First-principles data

## ordered Sn$_{0.5}$Ge$_{0.5}$Se (No. 166), -1% isotropic strain within the (0001) plane
DFT-PBEsol results
mean atomic volume: 23.5 Å3/atom

## Al3NPAs (P3m1), -0.75% uniaxial strain along [0001]
MACE-MPA-0 (machine-learned potential) results
mean atomic volume: 17.7 Å3/atom

## FeInGaO$_{4}$ (No. 160)
SevenNet-l3i5 (machine-learned potential) results
remark: not the ground state
mean atomic volume: 12.4 Å3/atom

## LuScTa$_{2}$Se$_{8}$ (No. 8), +3% isotropic strain within the (010) plane
DFT-PBE results
mean atomic volume: 28.8 Å3/atom

## ordered PtIn$_{1.5}$Ga$_{0.5}$ (No. 115), under uniaxial strain of +1% in the [100] direction
MACE-MPA-0 (machine-learned potential) results
mean atomic volume: 21.7 Å3/atom

## Ta$_{5}$Nb (No. 47)
DFT-PBE results
mean atomic volume: 18.6 Å3/atom

## cubic BaFeO3 (Pm-3m), spins ferromagnetic
DFT-PBEsol results
mean atomic volume: 11.9 Å3/atom
measured: BaFeO3 (R3m): volume 13.08 Å³/atom (293 K, diffraction)

## fergusonite LuTaO$_{4}$ (No. 15), -1% isotropic strain within the (010) plane
DFT-PBE results
mean atomic volume: 11.8 Å3/atom
measured: unstrained LuTaO4 (P2/c): volume 11.92 Å³/atom (diffraction)

## Ca2TiSnO6 (Pmm2), at 16 GPa
DFT-PBEsol results
mean atomic volume: 11.4 Å3/atom

## wurtzite LiF (No. 186)
PET-OMAD-S (machine-learned potential) results
mean atomic volume: 10.0 Å3/atom
measured: LiF (Fm-3m): volume 8.17 Å³/atom (diffraction)

## TaPO$_{5}$ (No. 15), -1.2% isotropic strain within the (100) plane
DFT-r2SCAN results
mean atomic volume: 12.4 Å3/atom
measured: unstrained TaPO5 (P21/c): volume 14.08 Å³/atom (diffraction)

## epsilon-GaSe
PBE+D3(BJ) results
mean atomic volume: 24.4 Å3/atom
measured: volume 24.14 Å³/atom (diffraction)

## ordered In$_{0.5}$Ga$_{0.5}$N (No. 115)
DFT-PBEsol results
mean atomic volume: 13.3 Å3/atom

## K$_{2}$WCl$_{6}$ (No. 225)
DFT-PBEsol results
mean atomic volume: 25.3 Å3/atom

## BaSrNb$_{2}$O$_{6}$ (No. 225)
MACE-MPA-0 (machine-learned potential) results
mean atomic volume: 13.9 Å3/atom

## Mg2SnS3 (Immm)
MACE-MPA-0+D3(BJ) (machine-learned potential) results
mean atomic volume: 19.7 Å3/atom